Simulation summary

Crystal	Space group	Case	Method	Remark	Result	experiment
In4Al3As2Sb5	R3m	+3% uniaxial strain along [0001]	DFT (r2SCAN)	-	atomic volume 31.3 Å³/atom	-
Zn2Ge2P3Sb	C2	-	PBEsol+D3	doubtful: it includes the strain energy of another functional's geometry	formation energy per atom -0.06 eV atom⁻¹	-
Ba$_{2}$BrClMgS$_{2}$	I4mm	-	SevenNet-0 (machine-learned potential)	-	aggregate shear-wave velocity V$_{S}$ 1.685 km/s; Debye temperature (elastic) 181.8 K	-
InLi$_{6}$Sn	P$\bar{6}$m2	with the lattice vectors of Mg$_{6}$InSn	DFT-PBEsol	-	N(E) within ~0.2 eV of E$_{F}$ 0.460 states/eV per atom	-
PdPtSi	F$\bar{4}$3m	-	TM	-	formation energy per atom -0.67 eV atom⁻¹	-
L12 TiZn3	Pm-3m	-	DFT (LDA)	-	atomic volume 13.7 Å³/atom	volume = 15.20 Å³/atom (diffraction)
AgAl$_{3}$P$_{2}$Se$_{2}$	P$\bar{4}$m2	-	r2SCAN+D3(BJ)	doubtful: it includes the strain energy of another functional's geometry	formation energy per atom -0.70 eV atom⁻¹	-
ordered Ba$_{0.5}$Sr$_{0.5}$RhCoAs$_{2}$	C222	-	AM05	-	N(E) within ~0.4 eV of E$_{F}$ 0.770 states/eV per atom	-
A15 tungsten	-	(001) biaxial strain, ε = +1.5%	DFT-PBEsol	-	minimum optical phonon frequency ω$_{min}$ at the Γ point (imaginary modes negative) 94.24 1/cm	-
Ba$_{3}$Nb$_{2}$O$_{9}$Sr	P$\bar{3}$m1	-	SevenNet-0 (machine-learned potential)	without LO-TO splitting	highest Γ-point phonon frequency 785 1/cm	-
ordered Mg$_{0.375}$Cd$_{0.125}$Zn$_{0.5}$S	P3m1	-	DFT-PBEsol	-	minimum optical phonon frequency ω$_{min}$ at the Γ point (imaginary modes negative) 27.49 1/cm; mean electronic dielectric constant ε$_{∞}$ 5.345; direction-averaged lattice contribution to the thermal conductivity at 300 K 8.788 W/m-K; κ$_{lat}$ ⊥ c at 300 K 10.94 W/m-K; c-axis component of the lattice thermal conductivity tensor at 300 K 4.489 W/m-K; Tr(κ$_{L}$)/3 at 300 K with zero isotopic mass variance 9.168 W/m-K	-
BiIn$_{4}$Ni	P4/mmm	-	DFT-PBEsol	-	N(E) within ~0.2 eV of E$_{F}$ 0.419 states/eV per atom; isotropic shear modulus μ (Hill approximation) 14.15 GPa; E$_{VRH}$ 39.32 GPa; single-crystal elastic constant C11 90.22 GPa; single-crystal elastic constant C12 37.46 GPa; single-crystal elastic constant C13 43.27 GPa	-
GaNaO$_{4}$Si	I$\bar{4}$	-	DFT-PBEsol	-	long-wavelength refractive index n$_{∞}$ averaged over polarisation directions 1.628; birefringence Δn (n$_{e}$ − n$_{o}$) 0.020	-
Ca$_{2}$PdSi	Amm2	-	hybrid DFT (HSE06)	-	N(E) within ~0.2 eV of E$_{F}$ 0.416 states/eV per atom; average Fermi velocity 4.933 10⁵ m/s	-
ClF$_{4}$NO	I4cm	pressure: 4.5 GPa	PBEsol+D3(BJ)	-	minimum optical phonon frequency ω$_{min}$ at the Γ point (imaginary modes negative) 70.86 1/cm	-
S$_{2}$Se$_{4}$Sn$_{2}$Ti	P$\bar{3}$m1	(0001) biaxial strain, ε = +1.5%	PBEsol+DMFT	-	largest local d moment surviving at long times in the paramagnet 0.043 μB; largest instantaneous d-shell magnetic moment 1.402 μB	-
ILi$_{2}$O$_{6}$Y	R$\bar{3}$	pressure: 12 GPa	HSE06+BSE	-	lowest direct exciton binding energy 1.578 eV; E$_{opt}$ (first bright exciton) 4.713 eV; index of refraction n at a wavelength of 589 nm accounting for electron-hole attraction 1.949	-
Cd3SnS2Te2	P3m1	at 6 GPa	DFT (r2SCAN)	-	minimum optical phonon frequency ω$_{min}$ at the Γ point (imaginary modes negative) -37.80 1/cm	-
LiNbOsSn	F-43m	-	DFT-PBEsol	-	single-crystal elastic constant C44 105.5 GPa; isotropic Poisson ratio (VRH) 0.306; polycrystalline P-wave velocity 5.150 km/s; aggregate shear-wave velocity V$_{S}$ 2.722 km/s; Debye temperature (elastic) 362.8 K	-
AsBa$_{4}$BiO$_{8}$	Cmmm	uniaxial [100] strain of -1.5%	HISS+SOC	-	calculated min. direct gap 3.695 eV; E$_{strained}$ − E$_{unstrained}$ 1.647 meV/atom; uniaxial normal stress (compression negative) -2.164 GPa	-
AlNaO$_{8}$Se$_{2}$	C2/m	-	hybrid DFT (HSE06)	-	calculated min. direct gap 5.575 eV	-
ordered W$_{0.5}$Mo$_{0.5}$O$_{3}$	R3m	pressure: 8 GPa	revPBE0	-	minimum optical phonon frequency ω$_{min}$ at the Γ point (imaginary modes negative) -99.87 1/cm	-
AuInSn$_{2}$	I4/mmm	-	AM05	-	calculated band-gap energy 0.00 eV	-
AgCo$_{3}$La$_{2}$Si$_{4}$	C222	-	PBEsol+DMFT	-	largest local d moment surviving at long times in the paramagnet 0.620 μB; largest instantaneous d-shell magnetic moment 1.504 μB; quasiparticle mass renormalisation 1.806	-
AtCl$_{2}$Li$_{3}$	Imm2	-	DFT-PBEsol	-	atomic volume 24.3 Å³/atom	-
ordered In$_{0.2}$Ga$_{0.8}$Bi	I$\bar{4}$m2	-	DFT (r2SCAN)	-	N(E) within ~0.2 eV of E$_{F}$ 0.074 states/eV per atom	-
Cu$_{3}$S$_{2}$TaTe$_{2}$	Cmm2	uniaxial [010] strain of -3%	r2SCAN+SOC	-	calculated min. direct gap 1.684 eV	-
Al$_{3}$NPSb	P3m1	-	DFT (r2SCAN)	-	polarization-averaged intraband plasma energy 2.658 eV; basal-plane Drude plasma energy ħω_p 2.973 eV; direction-averaged resistivity scaling figure of merit (ρ$_{0λ}$) 41.05 10⁻¹⁶ Ω m²; basal-plane ρλ 34.83 10⁻¹⁶ Ω m²; ρλ along the c-axis 63.83 10⁻¹⁶ Ω m²	-
ordered LaZnAl$_{2}$Si$_{0.5}$Ge$_{0.5}$	Amm2	-	HISS	-	calculated band-gap energy 0.00 eV	-
CrO$_{4}$Pb$_{2}$	I4/mmm	with the lattice vectors of Ba$_{2}$CrO$_{4}$	SevenNet-l3i5 (machine-learned potential)	without LO-TO splitting	highest Γ-point phonon frequency 471 1/cm	-
MgCdSe2	P-4m2	-	hybrid DFT (HSE06)	-	calculated band-gap energy 2.37 eV	-
lanthanum yttrium oxide (LaYO$_{3}$)	C2/m	-	DFT-PBEsol	-	atomic volume 14.7 Å³/atom	-